[GGA-PBEsol] CaSnPb2 (#123) (remark: doubtful): average electron speed at the Fermi level = 5.670 10⁵ m/s
[r²SCAN] B2 IrAl: average electron speed at the Fermi level = 5.044 10⁵ m/s, melting point = 2664 K [lab value: melting point 2393 K (phase-diagram study by thermal analysis)]
[MS2] AuPd (P4/mmm), on the lattice of AuCu (remark: doubtful): average electron speed at the Fermi level = 4.657 10⁵ m/s
[GGA-PBE] hcp Ru: average electron speed at the Fermi level = 6.698 10⁵ m/s
[RPBE] ZrN (#194) (remark: doubtful): average electron speed at the Fermi level = 4.666 10⁵ m/s
[r²SCAN] Ag (Im-3m): average electron speed at the Fermi level = 14.29 10⁵ m/s, stiffness matrix element C11 = 94.21 GPa, stiffness matrix element C12 = 101.8 GPa, stiffness matrix element C44 = 58.49 GPa
[WC] hexagonal close-packed Sn (remark: doubtful): average electron speed at the Fermi level = 13.09 10⁵ m/s
[TPSS] NbP (#194) (remark: doubtful): average electron speed at the Fermi level = 2.925 10⁵ m/s